Computed values

crystal & symmetry & functional & remark & result & observed \\
\hline
TiNiSi-type CoMnGe & - & r2SCAN meta-GGA & - & magnetisation 1.20 T; size of the spin polarisation at Fermi level 84 % & saturation moment per atom = 1.387 μB (polycrystal, 5 K, SQUID magnetometry) \\
cubic Pd3Gd & Pm-3m, #221 & r2SCAN meta-GGA & the magnetic order is undecided & magnetisation 1.19 T; size of the spin polarisation at Fermi level 3 %; lead of parallel spins over the best other order -1 meV per magnetic atom & saturation moment per atom = 1.75 μB (cubic AuCu3 type, 1.8 K, isothermal magnetisation) \\
Y8MnNi8Bi7 & F-43m & r2SCAN meta-GGA & - & magnetisation 0.00 T & - \\
wolframite-type WFeO4 & - & r2SCAN meta-GGA & - & magnetisation 0.00 T; lead of parallel spins over the best other order -18 meV per magnetic atom & - \\